{"compound": "rhombohedral C8Si7Sn", "space_group": "No. 160", "system": "+1% biaxial strain in the (0001) plane, other dimensions held", "method": "GFN1-xTB (tight binding)", "computed band gap [eV]": 1.9}
{"compound": "CsCl-type CuY", "method": "DFT-PBEsol", "elastic constant C44 [GPa]": 39.88, "Poisson's ratio (Hill average)": 0.286, "longitudinal speed of sound in a polycrystal [km/s]": 4.523, "transverse speed of sound in a polycrystal [km/s]": 2.477, "elastic Debye temperature [K]": 302.1, "experiment": "C44 = 32.3 GPa (300 K, experiment quoted from Morris et al. 2004), Poisson's ratio = 0.3 (from measured elastic constants); CuY (Pnma): Debye temperature = 260 K (calorimetric, calorimetry 2-80 K)"}
{"compound": "orthorhombic KO6ScTi2", "space_group": "No. 38", "system": "at 10 GPa", "method": "DFT-PBE", "volume [Å³ per atom]": 11}
{"compound": "orthorhombic CoMnNiW", "space_group": "No. 69", "system": "+1.5% biaxial strain in the (001) plane, other dimensions held", "method": "DFT (LDA)", "remark": "doubtful", "energy relative to the unstrained cell [meV/atom]": 11.18}
{"compound": "In2Ga2SSe3", "space_group": "P3m1", "method": "PBE+D3(BJ)", "hole mass (harmonic mean over directions) [m_e]": 0.193, "shear modulus (Hill average) [GPa]": 16.55, "Young's modulus (Hill average) [GPa]": 41.73, "elastic constant C11 [GPa]": 77.63, "elastic constant C12 [GPa]": 22.76}
{"compound": "hexagonal GeSn", "space_group": "No. 186", "method": "SevenNet-l3i5 (machine-learned potential)", "volume [Å³ per atom]": 29}
{"compound": "orthorhombic O4TiW", "space_group": "No. 65", "system": "+2.4% biaxial strain in the (001) plane", "method": "revPBE", "density of states within about 0.2 eV of the Fermi level [states/eV per atom]": 0.634}
{"compound": "hexagonal LiNiTm", "space_group": "No. 189", "method": "DFT-PBE", "energy of formation [eV per atom]": -0.2}
{"compound": "monoclinic CGe3Si3", "space_group": "No. 8", "system": "+1% uniaxial strain along [001]", "method": "DFT-PBEsol", "longest distance from Si to its first shell of neighbours [Å]": 2.441}
{"compound": "trigonal AsGaInP", "space_group": "No. 156", "method": "HSEsol", "computed band gap [eV]": 1.2}
{"compound": "trigonal CGe3", "space_group": "No. 156", "system": "+0.8% biaxial strain in the (0001) plane", "method": "DFT (LDA)", "remark": "doubtful", "mean Fermi velocity [10⁵ m/s]": 4.316}
{"compound": "trigonal SSe3W2", "space_group": "No. 156", "system": "+0.75% biaxial strain in the (0001) plane", "method": "GFN1-xTB (tight binding)", "volume [Å³ per atom]": 19}
{"compound": "1T-HfSe2", "space_group": "No. 164", "method": "PBE+D3(BJ)", "density [g/cm³]": 7.689, "mean distance to the nearest neighbour [Å]": 2.669, "lattice constant a [Å]": 3.716, "lattice constant c [Å]": 6.075, "mean distance from the Se site to its 3 nearest neighbours [Å]": 2.669, "experiment": "density = 7.46 g/cm³, a = 3.748 Å (CdI2 type)"}
{"compound": "orthorhombic AuH4Sc", "space_group": "No. 65", "method": "MS2", "density of states within about 0.2 eV of the Fermi level [states/eV per atom]": 0.109}
{"compound": "AlN2P", "system": "atomically thin sheet, +0.8% biaxial strain in its plane", "method": "PET-OMat-S+D3(BJ) (machine-learned potential)", "energy relative to the unstrained cell [meV/atom]": 2.284, "mean in-plane stress, positive in tension [N/m]": 2.417}
{"compound": "orthorhombic AlInN4Sc2", "space_group": "No. 25", "method": "DFT-PBE", "remark": "doubtful", "hole mass (harmonic mean over directions) [m_e]": 0.603}
{"compound": "InGaAlN3", "space_group": "P3m1", "system": "-0.75% biaxial strain in the (0001) plane", "method": "DFT (LDA)", "mean electron mass [electron masses]": 0.13}
{"compound": "cubic AlN", "space_group": "No. 225", "method": "MACE-MPA-0 (machine-learned potential)", "shear modulus (Hill average) [GPa]": 222.4, "Young's modulus (Hill average) [GPa]": 514.0, "elastic constant C11 [GPa]": 445.2, "elastic constant C12 [GPa]": 150.5, "elastic constant C44 [GPa]": 293.2, "Poisson's ratio (Hill average)": 0.156, "experiment": "AlN (P63mc): shear modulus = 126 GPa (ceramic, hot-pressed), Young's modulus = 310 GPa (ceramic, 99.8% pure), Poisson's ratio = 0.24 (ceramic)"}
{"compound": "HfO2", "space_group": "P-3m1", "method": "PBE+D3(BJ)", "remark": "without LO-TO splitting", "top optical phonon [cm⁻¹]": 556, "experiment": "HfO2 (P21/c): highest zone-centre phonon = 773 cm⁻¹ (Raman scattering)"}
{"compound": "monoclinic Al3As2In2Sb3", "space_group": "No. 8", "method": "PET-OMat-S (machine-learned potential)", "elastic Debye temperature [K]": 253.6}
{"compound": "tetragonal Se4SnZr", "space_group": "No. 82", "system": "+4.5% biaxial strain in the (110) plane", "method": "DFT-PBE", "computed band gap [eV]": 0.7}
{"compound": "Cu2NiSn", "space_group": "Cmcm", "system": "+1% biaxial strain in the (001) plane", "method": "DFT-PBEsol", "density of states within about 0.2 eV of the Fermi level [states/eV per atom]": 0.470}
{"compound": "rhombohedral AsSbSnZn", "space_group": "No. 160", "system": "+2% uniaxial strain along [1-100]", "method": "DFT-PBEsol", "lattice constant a [Å]": 4.315, "lattice constant c [Å]": 21.11, "density [g/cm³]": 5.649, "mean distance to the nearest neighbour [Å]": 2.586, "shortest distance from As to its first shell of neighbours [Å]": 2.492, "longest distance from As to its first shell of neighbours [Å]": 2.593}
{"compound": "tetragonal AlAs4GaIn2", "space_group": "No. 111", "method": "SevenNet-l3i5 (machine-learned potential)", "lowest optical phonon at the zone centre (negative if imaginary) [cm⁻¹]": 53.18}